Tl23Cu8MoIBr47 in P1
functional: r2SCAN+U+rVV10
average volume per atom: 29.3 Å3/atom

HfBi2 in Pnnm
functional: r2SCAN+rVV10
average volume per atom: 26.4 Å3/atom

CrSi2-type tantalum digermanide, (11-21)-oriented surface
functional: the study of adsorption in HSE06 (starting from r2SCAN's structures)
adsorption energy E_ads of H at the HSE06 level: -0.36 eV
adsorption energy E_ads of Cl at the HSE06 level: -1.87 eV
HSE06 adsorption energy of H relative to that of Cl: 1.52 eV

Cs2NaYH6 in Fm-3m, (111) surface
functional: r²SCAN
E_vac − E_VBM: 4.06 eV

ZnWN2 in R3m
functional: HSE
calculated E_gap: 0.64 eV

WReCo2P2 in Pmn21
functional: r²SCAN
maximum atomic magnetic moment μ_max: 0.62 μB
spontaneous magnetization: 0.18 T
unsigned degree of spin polarisation at EF: 47 %
energetic preference for ferromagnetism over the lowest-lying alternative ordering: 6 meV per magnetic atom

CaCu5-type LaNi5 in P6/mmm
functional: r²SCAN
modulus of elasticity in shear: 63 GPa
elastic modulus (E): 165 GPa
observed: shear modulus = 62.34 GPa (polycrystal, 0 K, resonant ultrasound), Young's modulus = 162.8 GPa (0 K, resonant ultrasound)

CoPd4Pt2Cu in P4/mmm
functional: r²SCAN
formation energy: -0.09 eV/atom

ordered V2W0.5Mo1.5O11 in Cc
functional: HSE
calculated E_gap: 2.45 eV

Sr16CuHf7O32 in P2/m
functional: PBE0
remark: the magnetic order is undecided
maximum atomic magnetic moment μ_max: 0.63 μB
spontaneous magnetization: 0.01 T

NiPtSi in P4/nmm
functional: r²SCAN
compression modulus: 231 GPa

Ti3W in Fm-3m, face: (1 0 0)
functional: r2SCAN, with faces that a learned potential relaxed and DFT didn't
E_f (5 nm NP, from slabs relaxed by MLIP, not DFT): 0.356 eV/atom

Tb2Hf2O7 in Ama2
functional: HSE
formation energy: -3.66 eV/atom

PbSn2Te4 in R3m
functional: r2SCAN+rVV10
formation energy: -0.27 eV/atom

CuCo5Au6O12 in P-31m
functional: r2SCAN+U
formation energy: -0.81 eV/atom

HgZn2Si3As6 in Pna21, (010)-oriented surface
functional: r²SCAN
E_vac − E_VBM: 5.26 eV

ScHfFeCoSi2 in Pmn21
functional: r²SCAN
net magnetization: 0.00 μ_B/atom

WNiB2 in Cmcm, (150) surface
functional: r²SCAN
surface energy per unit area: 2.19 J/m^2

Na2BiSbO6 in Pnn2, (010) surface, on: anion
functional: r²SCAN
H adsorption energy at an anion site: -2.61 eV

MgGa2SiAs4 in I-42m
functional: r2SCAN+rVV10
formation energy: -0.41 eV/atom

copper aluminum telluride in I-42d, (101)-oriented surface
functional: r2SCAN+rVV10
surface energy per unit area: 0.56 J/m^2

KNa3GeNb2TeO12 in C2/m
functional: r²SCAN
average volume per atom: 13.4 Å3/atom

NaZn3AlSe5 in P212121
functional: r2SCAN+rVV10
formation energy: -0.94 eV/atom

ditantalum silicide in I4/mcm, (103)-oriented surface
functional: r²SCAN
work function: 4.13 eV